First-principles data

In2Ga4AsN5 (Cm)
functional: PET-OMat-S (machine-learned potential)
V/N: 14.8 A^3/atom

Ti2IrPdSi4 (Pm), neutral Ti vacancy (site 2 of 2), 32-atom cell
functional: DFT-PBEsol
DOS within ~0.4 eV of E$_{F}$: 0.477 states/eV per atom

InGaAl₃As₅(100) (Imm2, #44), 6.1 Å thick film
functional: PET-OMAD-S (machine-learned potential)
surface energy σ: 0.72 J/m2

Ba$_{2}$TiO$_{4}$ (#139), (001) surface, t$_{film}$ = 20.2 Å
functional: DFT-PBEsol
remark: doubtful: it includes the strain energy of another functional's geometry
surface energy σ: 0.43 J/m2

FeTeS (#14)
functional: BLYP
remark: doubtful: it includes the strain energy of another functional's geometry
ΔE$_{f}$: 0.14 eV atom⁻¹

FeB-type ZrGe, (100) surface, t$_{film}$ = 3.5 Å
functional: DFT-PBEsol
DOS within ~0.2 eV of E$_{F}$: 0.890 states/eV per atom

AuInTe$_{2}$ (#156), (11$\bar{2}$0) surface, t$_{film}$ = 6.9 Å
functional: DFT-PBE
mean nearest-neighbour distance: 2.757 Å
z$_{max}$ − z$_{min}$ of the slab's atomic positions: 5.265 Å
minimum distance between any two atoms: 2.669 Å

CoF2 (P42/mnm), (100) surface, 6.9 Å film
functional: CHGNet 0.3.0 (machine-learned potential)
surface energy σ: 0.40 J/m2

FeSe (P4/nmm), sheet, 2 layers
functional: revPBE
remark: doubtful
work function Φ: 4.12 eV
experiment: FeSe (P4/nmm): work function = 5.05 eV (on the (001) face, by laser photoemission, on a cleaved crystal)

rock salt GaN (#225), (001) surface, t$_{film}$ = 12.8 Å
functional: DFT-PBE
surface energy σ: 0.84 J/m2

6H-CdI$_{2}$ (#156), freestanding sheet, 3-layer stack
functional: PBEsol+D3
CBM depth below vacuum: 4.00 eV

BaTl$_{2}$ (#194), (10$\bar{1}$0) surface, t$_{film}$ = 18.2 Å
functional: DFT (LDA)
DOS within ~0.2 eV of E$_{F}$: 0.673 states/eV per atom

Hf$_{3}$S$_{4}$Se$_{2}$ (#12)
functional: PBE+D3(BJ)
calculated bandgap: 0.59 eV

Cd₆SeSTe₄ (P3)
functional: PBE+D3(BJ)
m$_{e}$*: 0.06 mₑ

A15 Mo$_{3}$Pt (#223), neutral Pt vacancy, in the platinum-rich limit, using a cell of 32 atoms
functional: SCAN
remark: doubtful: it includes the strain energy of another functional's geometry
formation enthalpy: 3.81 eV

NbW$_{2}$GeSi$_{5}$ (#8), neutral Ge-on-W antisite defect (next to 2 Ge and 8 Si), 27-atom simulation cell, with respect to the elemental phases
functional: DFT-PBEsol
formation enthalpy: 4.20 eV

BaSrPt$_{2}$Sb$_{6}$ (#38), (110) surface, t$_{film}$ = 8.0 Å
functional: MACE-MPA-0 (machine-learned potential)
surface energy σ: 0.29 J/m2

CoNi$_{2}$B$_{3}$ (#12)
functional: DFT-PBE
V/N: 8.0 A^3/atom

PtTeSe, freestanding sheet
functional: DFT-HSE06
remark: doubtful
ionization potential: 5.23 eV

LaBr$_{2}$Cl (#6)
functional: DFT-PBEsol
mean Cl–neighbor distance (3 nearest neighbors): 2.950 Å
mean Br–neighbor distance (3 nearest neighbors): 3.075 Å

Li$_{2}$TaNbO$_{6}$ (#5)
functional: HSE06@PBE
calculated bandgap: 5.74 eV

Al$_{4}$Ga$_{2}$NP$_{2}$As$_{3}$ (#8)
functional: GFN1-xTB (tight binding)
V/N: 20.3 A^3/atom

AuCu I, (110) surface, t$_{film}$ = 16.0 Å
functional: DFT-PBEsol
work function Φ: 4.96 eV

CoPtAl$_{2}$ (#123), (110) surface, t$_{film}$ = 8.5 Å
functional: DFT (LDA)
work function Φ: 4.97 eV

NiFe (#12), (100) surface, t$_{film}$ = 8.1 Å
functional: DFT-r2SCAN
remark: doubtful: it includes the strain energy of another functional's geometry
surface energy σ: 2.10 J/m2

Ga$_{3}$PAsSb (#44), (100) surface, t$_{film}$ = 4.0 Å
functional: DFT-PBE
ionization potential: 4.79 eV

TaNb$_{3}$Se$_{8}$ (#10), Nb-site vanadium (site 1 of 2), 1 out of 6
functional: DFT-PBEsol
substitution energy E$_{sub}$: 0.25 eV

InGaAlPAs$_{2}$ (#6)
functional: DFT-PBEsol
hole eff. mass (directional harmonic avg.): 0.125 mₑ
mixing enthalpy with respect to Pm Ga$_{2}$AlPAs$_{2}$ and Pm In$_{2}$AlPAs$_{2}$: 3.840 meV/atom

La$_{2}$O$_{2}$Se (#164), neutral La vacancy, periodic cell with 30 atoms
functional: DFT-PBEsol
avg. 1NN radial relaxation around the defect (+ outward, − inward): 0.354 Å
max. displacement of host atoms: 0.383 Å

Fe$_{3}$Co$_{2}$Al (#123), (110) surface, t$_{film}$ = 3.9 Å
functional: DFT-r2SCAN
DOS within ~0.2 eV of E$_{F}$: 0.601 states/eV per atom
spin polarisation near the Fermi level: -52.47 %
largest single-site spin moment (m$_{max}$): 2.999 Bohr magnetons

Ba2Si3Ge (Imm2), (010) surface, 4.7 Å film
functional: SevenNet-l3i5 (machine-learned potential)
surface energy σ: 0.43 J/m2

rock salt RbCl (#225), (001) surface, t$_{film}$ = 19.6 Å
functional: LAK
CBM depth below vacuum: 1.04 eV
experiment: RbCl (Fm-3m): electron affinity = 0.5 eV (film, photoelectric yield with synchrotron radiation)